Simulation summary

Q: What does r2SCAN+rVV10 give for Ta3Si2 (P4/mbm)?
A: The cell volume per atom is 15.5 Å3/atom.

Task: estimate the r²SCAN result for vanadium nitride (I4/mmm).
Answer: cell volume per atom 8.9 Å3/atom
In the lab, VN (Fm-3m) shows a volume of 8.77 Å³/atom (diffraction).